Simulation summary

When AuAg4Eu (Cmmm, #65) is calculated with MACE-MPA-0 (machine-learned potential), the cell volume per atom is 22.0 Å3/atom. When AlGaO3 (R-3, #148) is calculated with SevenNet-l3i5 (machine-learned potential), the cell volume per atom is 9.4 Å3/atom. We ran PBEsol on rutile GeO2 (P42/mnm) and found that its cell volume per atom is 9.4 Å3/atom. When it is measured, the volume is 9.20 Å³/atom (diffraction). When NbTa2N3 (P-62c, #190) is calculated with PET-OMat-S (machine-learned potential), the cell volume per atom is 11.6 Å3/atom. We ran SevenNet-0 (machine-learned potential) on Al2CS (R3m, #160) and found that its cell volume per atom is 15.6 Å3/atom. We ran PET-MAD-S 1.6 (machine-learned potential) on zinc-blende CuCl (F-43m) and found that its cell volume per atom is 19.1 Å3/atom. When it is measured, the volume is 19.90 Å³/atom (diffraction). We ran PBE+D3(BJ) on HfTaSe4 (P2/m) and found that its cell volume per atom is 22.4 Å3/atom. When Hf3Sb2S3 (P-62m) is calculated with MACE-MPA-0 (machine-learned potential), the cell volume per atom is 22.5 Å3/atom. We ran CHGNet 0.3.0 (machine-learned potential) on MnBiFe2O6 (R3) (remark: not the ground state) and found that its cell volume per atom is 12.0 Å3/atom. When cubic perovskite cesium zinc trifluoride is calculated with PBEsol, the cell volume per atom is 14.8 Å3/atom. When HfSn2SiO8 (P-1) is calculated with PBE, the cell volume per atom is 10.5 Å3/atom. When AlGa4P2As3 (Cm, #8) is calculated with PBEsol, the cell volume per atom is 21.7 Å3/atom.